formula	symmetry	case	method	remark	result	lab value
2H-MoSSe	-	-	r2SCAN+rVV10	-	volume 19.1 Å³/atom	-
C₅H₁₂Te₄	I4̄	-	SCAN	-	electron effective mass 0.99 m_e	-
KNdO2	R-3m	+1.5% biaxial strain in the (10-10) plane	PBEsol	-	lattice constant a 3.550 Å; lattice constant c 18.77 Å; density 5.177 g/cm³; mean distance to the nearest neighbour 2.473 Å; shortest distance from Nd to its first shell of neighbours 2.358 Å; longest distance from Nd to its first shell of neighbours 2.380 Å	unstrained KNdO2 (α-NaFeO2 type, R-3m): a = 3.59, c = 18.65 Å (X-ray powder diffraction), density = 5.16 g/cm³ (X-ray density)
Nb-Mo-Cu compound Nb₅MoCu₄	P4/mmm	-	PBEsol	-	formation energy 0.10 eV/atom	-
ordered Si₀.₅Ge₀.₅O₂	I4̄	-	RPA@r2SCAN	-	formation energy -2.42 eV/atom	-
Ba3 Cu6 Ge2 Si1	C2/m	(001)-plane biaxial strain: +2.25%, cell clamped out of plane	r2SCAN	-	density of states within about 0.4 eV of the Fermi level 0.371 states/eV per atom; mean in-plane stress, positive in tension 3.889 GPa	-
Ge2SeS3	Pmc21	-	SG4	-	calculated band gap 0.00 eV	-
CrPt6Cu	Fm-3m	at 2 GPa	PBEsol	doubtful	density of states within about 0.2 eV of the Fermi level 1.116 states/eV per atom	-
Co₃Ni₂Si₅ (cobalt nickel silicide)	P4/mmm	-	LDA+SOC	-	density of states within about 0.2 eV of the Fermi level 0.650 states/eV per atom; largest spin moment on one atom 0.381 μB; largest orbital moment on one atom, in size 0.013 μB	-
Cd3 Ge5 Se2 Te6	Cm	-	PBEsol	-	density 6.664 g/cm³; mean distance to the nearest neighbour 2.830 Å; lattice constant a 7.272 Å; lattice constant b 4.156 Å; lattice constant c 26.88 Å; β of the conventional cell 94.93 °	-
BaCaMnO₄ (barium calcium manganese oxide)	I4mm	-	PBEsol	-	magnetic moment 0.00 μB/atom	-
Ti-Pd-Pt-In compound Ti₃Pd₂PtIn₃	P6̄2m	uniaxial strain ∥ [0001]: +1.2%	r2SCAN	-	lattice constant a 7.607 Å; lattice constant c 3.174 Å; density 9.354 g/cm³; mean distance to the nearest neighbour 2.761 Å; shortest distance from Pd to its first shell of neighbours 2.709 Å; longest distance from Pd to its first shell of neighbours 3.174 Å	-
RbK₄LiAs₂ (rubidium potassium lithium arsenide)	R3̄m	-	optB86b-vdW	doubtful: it includes the strain energy of another functional's geometry	formation energy -0.43 eV/atom	-
PbZnSe2	P4/mmm	-	LDA	doubtful: it includes the strain energy of another functional's geometry	formation energy -0.28 eV/atom	-
Al2 Ge2 O7	P4₃2₁2	-	PBEsol	-	lowest optical phonon at the zone centre (negative if imaginary) -164.9 cm⁻¹; mean electronic relative permittivity 3.579; long-wavelength refractive index (mean over directions) 1.892; birefringence (extraordinary less ordinary index) 0.017	-
AgCu₂GaTe₄ (silver copper gallium telluride)	I4̄2m	+2% (001) biaxial strain	r2SCAN	-	density of states within about 0.2 eV of the Fermi level 0.592 states/eV per atom; energy relative to the unstrained cell 3.099 meV/atom; mean in-plane stress, positive in tension 0.954 GPa	-
S2 Se2 Sn1 W1	P3̄m1	-	vdW-DF	doubtful: it includes the strain energy of another functional's geometry	formation energy -0.29 eV/atom	-
AlSe₂ (aluminum selenide)	Pa3̄	-	SevenNet-0 (machine-learned potential)	doubtful: it includes the strain energy of another functional's geometry	formation energy -0.43 eV/atom	-
CoNiRu	P3m1	-	SevenNet-0 (machine-learned potential)	-	formation energy 0.15 eV/atom	-
FeIrSe₃ (iron iridium selenide)	Cmc2₁	-	SevenNet-l3i5 (machine-learned potential)	-	volume 17.4 Å³/atom	-
RuSb	Pnma	-	vdW-DF2	-	density of states within about 0.2 eV of the Fermi level 0.989 states/eV per atom	-
In-Bi compound InBi	Fm3̄m	-	rSCAN	-	volume 30.9 Å³/atom	InBi (P4/nmm): volume = 29.88 Å³/atom (diffraction)
SrMg₂InGe (strontium magnesium indium germanide)	I4mm	1.5 GPa	PBEsol	-	volume 24.2 Å³/atom	-
Ti-Mo-Fe compound Ti₆MoFe	I4/mmm	-	PBEsol	-	density of states within about 0.2 eV of the Fermi level 1.352 states/eV per atom	-
Cd₂Be₃S₅ (cadmium beryllium sulfide)	I4̄m2	-	r2SCAN	-	formation energy -0.97 eV/atom	-
Cr₆GaGe (chromium gallium germanide)	Pm3̄	+1.2% (001) biaxial strain	r2SCAN	-	density 7.925 g/cm³; mean distance to the nearest neighbour 2.332 Å; shortest distance from Ge to its first shell of neighbours 2.534 Å; longest distance from Ge to its first shell of neighbours 2.563 Å; strain normal to the (001) plane -0.757 %	-
RbTaO3	Pm-3m	-	HSE06	-	density 8.001 g/cm³; mean distance to the nearest neighbour 2.180 Å; lattice constant a 4.026 Å; mean distance from the Rb site to its 12 nearest neighbours 2.847 Å	a = 4.041 Å (300 K, synchrotron powder XRD)
Hf-Ni-Ag-Al compound HfNiAgAl	F4̄3m	-	r2SCAN	-	formation energy -0.15 eV/atom	-
chalcopyrite ZnSiP2	I-42d	+1.6% biaxial strain in the (001) plane	PBEsol	-	hole mass (harmonic mean over directions) 0.260 m_e; energy relative to the unstrained cell 3.970 meV/atom; mean in-plane stress, positive in tension 2.141 GPa	unstrained ZnSiP2 (I-42d): hole mass = 0.4 m_e
Au2CuSbS4	I-42m	-	HSE06	-	calculated band gap 0.00 eV	-
I1 Li6 O5 P1	F4̄3m	-	rSCAN	-	onset of strong absorption (10 per μm) 6.733 eV; reflectance at 589 nm 7.810 %; refractive index at 589 nm 1.776; extinction coefficient at 589 nm 0.000; refractive index at 193 nm 2.337; extinction coefficient at 193 nm 0.072	-
Co1 Li2 O2 Se2 Sr2	I4/mmm	-	SevenNet-l3i5 (machine-learned potential)	doubtful: it relaxed to a cell whose proportions differ from the given one's by over 8%	bulk modulus 65 GPa	-